Simulation summary

[r2SCAN+rVV10] wurtzite copper(I) hydride: calculated band-gap energy = 0.74 eV
[HSE] Ag₂BiSbO₆ (R3, No. 146): calculated band-gap energy = 0.63 eV
[r2SCAN+rVV10] 4H-SnS2 (P63mc): calculated band-gap energy = 1.56 eV; vs lab value: band gap 2.22 eV (4-layer polytype, optical absorption)
[HSE] ScGeO₂N (C2/m, No. 12): calculated band-gap energy = 2.82 eV
[DD-r2SCANH with spin-orbit coupling] CsScW₂O₈ (P-3m1, No. 164): calculated band-gap energy = 7.78 eV
[r²SCAN] MoAlGe (Fdd2, No. 43): calculated band-gap energy = 0.00 eV
[HSE] perovskite CsCaH3 (Pm-3m): calculated band-gap energy = 4.30 eV
[r2SCAN+rVV10] KBaP7 (P21/m): calculated band-gap energy = 1.22 eV
[r²SCAN] La3ZnO5Cl (P4/nmm): calculated band-gap energy = 1.24 eV
[HSE] lithium antimonate (Fddd, No. 70): calculated band-gap energy = 4.73 eV
[r2SCAN+rVV10] ThN₂H₂ (P-3m1, No. 164): calculated band-gap energy = 2.98 eV
[HSE] BaCdZnO₃ (C2/m, No. 12): calculated band-gap energy = 2.27 eV